DFT results

We ran revPBE on rock-salt TiC [Fm-3m] and found that its near-Fermi-level density of states (DOS, window half-width ≈ 0.2 eV) is 0.150 states/eV per atom.
We ran r2SCAN meta-GGA on zinc-blende AlP [F-43m] and found that its calculated E_g is 1.92 eV. Experiment gives it a band gap of 2.41 eV (adamantine, 300 K).
We ran DFT (PBEsol) on ZrTaTi2Si4 [Pmmm, No. 47] (pressurized to 4 GPa) and found that its maximum first-shell bond length around silicon is 2.919 Å and its volume change is -2.661 %.
We ran DFT (PBE) on InAl3O6 [Cm] and found that its V/N is 10.4 A^3/atom.
When Ta2O5 [Pmmn] (-1.5% biaxial strain in the (100) plane) is calculated with DFT (PBEsol), the calculated E_g is 2.05 eV. When unstrained Ta2O5 (Amm2) is measured, the band gap is 4.0 eV (powder, diffuse reflectance).
When Ti2PbCN2 [P3m1, No. 156] is calculated with MACE-MPA-0 (machine-learned potential), the compression modulus is 118 GPa.
When PbMgS2 [R3m, No. 160] (pressurized to 3 GPa) is calculated with rev-vdW-DF2, the a-axis length is 3.981 Å, the lattice constant c is 23.03 Å, the crystal density is 4.659 g/cm^3, the mean distance to the closest neighbouring atom is 2.499 Å, the smallest first-neighbour distance of lead is 2.726 Å and the maximum first-shell bond length around lead is 2.726 Å.
We ran r²SCAN+D4 on SiSbAsO7 [P6_3, No. 173] (under biaxial strain of +2.4% in the (11-20) plane) and found that its m_e* is 0.51 mₑ.
We ran SevenNet-0+D3(BJ) (machine-learned potential) on Zn2SSe [P-4m2, No. 115] (under biaxial strain of -0.8% in the (001) plane) and found that its V/N is 20.9 A^3/atom.
We ran DFT (PBE) on LuAg2 [I4/mmm, No. 139] and found that its E_f is -0.32 eV per atom.
We ran DFT (PBEsol) on B11 TiAg and found that its a-axis length is 2.872 Å, its lattice constant c is 8.034 Å, its crystal density is 7.802 g/cm^3, its mean distance to the closest neighbouring atom is 2.819 Å, its smallest first-neighbour distance of titanium is 2.765 Å and its maximum first-shell bond length around titanium is 2.893 Å. Experimentally, it has a = 4.11 Å (tP4).
We ran DFT-LDA on Sc4C2Ge [R3m, No. 160] and found that its V/N is 17.8 A^3/atom.